First-principles data

Calculations on a nanosheet of silicon diphosphide in Pbam, #55 (1 layer) with PBE+D3(BJ) yield a computed Eg of 1.28 eV. Experimentally, bulk SiP2 (Pbam) has an optical gap of 1.89 eV (300 K, optical absorption).
Calculations on the (110) face of palladium (4.1 Å film) with GGA-PBE yield a computed Eg of 0.00 eV. In experiments on bulk Pd (Fm-3m), the band gap is 0 eV (a metal, no gap).